[PBEsol+D3] BaZnO2 in #63, at 5 GPa: volume = 14.4 Å³/atom; vs experiment: BaZnO2 (P3121) at ambient pressure: volume 17.00 Å³/atom (diffraction)
[PET-OMat-S (machine-learned potential)] Ta4CuAu2 in #65: formation energy from the elements = 0.03 eV/atom
[HSE12] ScTi3Ag4 in #107, on the lattice of Zr3ScAg4: calculated bandgap = 0.00 eV
[PBEsol] Rb2SeBr4I2 in #12: calculated bandgap = 1.12 eV
[HSE06+D3(BJ)] GaAlTe3 in Cmc21: directionally averaged hole effective mass (harmonic mean) = 0.458 m0, frequency of the highest optical mode at Γ in the computed cell = 303.5 cm-1
[PBEsol] YNi3Ag2 in #191: formation energy from the elements = -0.10 eV/atom
[r²SCAN] CoBi2O6 in P-31m, +2.4% uniaxial strain along [0001] (remark: doubtful: two programs disagree under PBEsol): electronic density of states near the Fermi level (within about 0.2 eV) = 0.290 states/eV per atom, spin polarization ratio near the Fermi energy = -94.67 %, maximum atom-resolved spin moment = 2.712 μB, σ (uniaxial, tension positive) = 2.467 GPa
[PBEsol] Na2ZrBr6 in Fm-3m: volume = 30.9 Å³/atom